Calculations on the AuCuIn$_{4}$(101) surface (space group P4/mmm, No. 123) (14.8 Å film) with DFT-r2SCAN yield a mean density of states in a window of roughly ±0.2 eV centred on E$_{F}$ of 0.384 states/eV per atom.
Calculations on I substituting for Te in MgZn3Se3Te (space group P3m1) (1 in 4) with DFT-HSE06 (remark: doubtful: it includes the strain energy of another functional's geometry) yield a substitution energy E$_{sub}$ of 1.52 eV.
With optPBE-vdW, we obtain for a $\mathrm{Si_{As}}$ center in B8 AlAs (1 in 36) (remark: doubtful: it includes the strain energy of another functional's geometry) a substitution energy E$_{sub}$ of 1.23 eV.
Calculations on hexagonal Pd2Ge (space group P-62m) with DFT (LDA) yield a mean density of states in a window of roughly ±0.4 eV centred on E$_{F}$ of 0.246 states/eV per atom.
With DFT-HSE06, we obtain for the Pb$_{4}$GeSe$_{5}$(100) surface (space group I4, No. 79) (9.5 Å film) a calculated band-gap energy of 1.65 eV. In experiments on bulk Pb4GeSe5 (alloy, Fm-3m), the band gap is 0.35 eV (300 K).
With r²SCAN+D3(BJ), we obtain for InSiS$_{3}$ (space group P$\bar{3}$1m, No. 162) a V/N of 21.7 Å3/atom.
Calculations on PbSn$_{5}$Se$_{2}$S$_{4}$ (space group C2, No. 5) with DFT-r2SCAN yield a V/N of 26.2 Å3/atom.
With DFT-r2SCAN, we obtain for Y$_{3}$Zn$_{2}$Ag (space group P$\bar{3}$m1, No. 164) a mean density of states in a window of roughly ±0.4 eV centred on E$_{F}$ of 0.767 states/eV per atom and a ΔE$_{mix}$ vs. Pm$\bar{3}$m YAg and Pm$\bar{3}$m YZn of 5.017 meV per atom.
Calculations on corundum-type Mg$_{4}$Ta$_{2}$O$_{9}$ with DFT-HSE06 yield a V/N of 10.8 Å3/atom. Experimentally, it has a volume of 10.82 Å³/atom (diffraction).
Calculations on a $\mathrm{Cu_{i}}$ (q = 0) center in SnGe$_{7}$Se$_{7}$Te (space group Pm, No. 6) (32-atom cell) with DFT-HSE06 yield a calculated largest gap near E$_{F}$ of 0.951 eV and a calculated E$_{LUMO}$ − E$_{HOMO}$ of 0.000 eV.
Calculations on a $\mathrm{Ar_{i}}$ (q = 0) center in RaThN$_{2}$ (space group P6$_{3}$/mmc, No. 194) (32-atom cell) with optPBE-vdW yield a calculated largest gap near E$_{F}$ of 0.741 eV and a calculated E$_{LUMO}$ − E$_{HOMO}$ of 0.741 eV.
Calculations on Be$_{2}$In$_{4}$SiGeN$_{8}$ (space group Amm2, No. 38) with AM05 yield a CBM effective mass of 0.17 mₑ.
With DFT-HSE06, we obtain for In$_{4}$AlN$_{5}$ (space group I$\bar{4}$m2, No. 119) (remark: doubtful) a ΔE$_{f}$ of -0.18 eV per atom.
Calculations on a $\mathrm{He_{i}}$ (q = 0) center in Ti$_{3}$Ni$_{4}$As$_{4}$ (space group I$\bar{4}$2m, No. 121) (33-atom cell) with DFT-PBEsol yield a calculated largest gap near E$_{F}$ of 0.851 eV and a calculated E$_{LUMO}$ − E$_{HOMO}$ of 0.851 eV.
Calculations on a $\mathrm{Nb_{Bi}}$ center (site 1 of 3) in nevskite (BiSe) (1 in 18) with DFT (LDA) (remark: doubtful: the moment doesn't fit the electron count, so bands are partly filled on this k-mesh) yield a net spin magnetic moment per cell of 2.105 μ_B and a largest local spin magnetic moment μ$_{spin}$ of 1.358 μ_B.
Calculations on a $\mathrm{Zn_{Cu}}$ center in CoAg$_{2}$Cu (space group Pmm2, No. 25) (1 in 8) with DFT-PBEsol yield a substitution energy E$_{sub}$ of -0.56 eV.
With DFT-HSE06, we obtain for the HfZrN$_{2}$O(100) surface (space group I4mm, No. 107) (8.0 Å film) a γ$_{surf}$ of 1.14 J m⁻².
With DFT-HSE06, we obtain for the Ti$_{3}$MoAl$_{2}$(10$\bar{1}$0) surface (space group P$\bar{3}$m1, No. 164) (3.9 Å film) a mean density of states in a window of roughly ±0.2 eV centred on E$_{F}$ of 0.815 states/eV per atom.
Calculations on a $\mathrm{Ge_{Si}}$ center in YAu$_{2}$Si$_{2}$ (space group I4/mmm, No. 139) (1 in 10) with TM (remark: doubtful: it includes the strain energy of another functional's geometry) yield a substitution energy E$_{sub}$ of 0.26 eV.
With SevenNet-0+D3(BJ) (machine-learned potential), we obtain for a $\mathrm{V_{Cd}}$ (q = 0) center (next to 4 S) in Cd$_{3}$S$_{2}$Te (space group P3m1, No. 156) (24-atom cell, from the pure elements) an E$_{form}$ of 2.84 eV.
With r²SCAN+D3(BJ), we obtain for the Mo$_{3}$Zn$_{2}$N(001) surface (space group P4$_{1}$32, No. 213) (6.7 Å film) a WF of 4.27 eV.
With r²SCAN+SOC, we obtain for a $\mathrm{Nb_{Zr}}$ center in MgZrPd (space group P31m, No. 157) (1 in 9) a mean density of states in a window of roughly ±0.4 eV centred on E$_{F}$ of 0.768 states/eV per atom.
With MACE-MPA-0 (machine-learned potential), we obtain for the Ti$_{4}$Ga$_{5}$Sn(110) surface (space group P4/m, No. 83) (4.5 Å film) a γ$_{surf}$ of 1.71 J m⁻².
With DFT-r2SCAN, we obtain for a $\mathrm{Pb_{Ta}}$ center in monoclinic LaTaO$_{4}$ (25% Pb) (remark: doubtful: the cell isn't fully relaxed) a net spin magnetic moment per cell of 1 μ_B and a largest local spin magnetic moment μ$_{spin}$ of 0.410 μ_B.
With HSE12, we obtain for a $\mathrm{Cd_{Al}}$ center in V-phase Sc$_{2}$AlSi$_{2}$ (1 in 6) a mean density of states in a window of roughly ±0.4 eV centred on E$_{F}$ of 0.240 states/eV per atom.
Calculations on Se substituting for S in CoAsS (space group Pmn21) (1 in 8) with DFT-HSE06 yield a substitution energy E$_{sub}$ of 0.38 eV.
With DFT-HSE06, we obtain for a $\mathrm{Te_{As}}$ center (next to 1 Al and 3 Ga) in Ga$_{2}$Al$_{2}$AsSb$_{3}$ (space group Pm, No. 6) (1 in 4) a calculated largest gap near E$_{F}$ of 1.035 eV and a calculated E$_{LUMO}$ − E$_{HOMO}$ of 0.000 eV.
Calculations on a $\mathrm{As_{Sb}}$ (q = 0) center in B$_{4}$PAs$_{2}$Sb (space group Pmm2, No. 25) (32-atom cell, from the pure elements) with TPSS (remark: doubtful: it includes the strain energy of another functional's geometry) yield an E$_{form}$ of -1.18 eV.
With BEEF-vdW, we obtain for CaZnGe (space group P-62m) a mean density of states in a window of roughly ±0.2 eV centred on E$_{F}$ of 0.123 states/eV per atom.
With EAM (force field), we obtain for PtAgCu$_{5}$Al (space group R3m, No. 160) a V/N of 13.4 Å3/atom.
Calculations on the Gd$_{2}$Si$_{2}$O$_{7}$(010) surface (space group P2$_{1}$/c, No. 14) (5.5 Å film) with DFT-PBEsol yield a largest local spin magnetic moment μ$_{spin}$ of 6.818 μ_B.
With DFT-r2SCAN, we obtain for Pt substituting for Ta (site 3 of 3) in TaSe2 (space group P-6m2) (6.25% Pt) (remark: doubtful: the cells may differ in a second way, such as a distortion that only some of them made, so their differences needn't come from the stated change) a mean density of states in a window of roughly ±0.4 eV centred on E$_{F}$ of 0.496 states/eV per atom.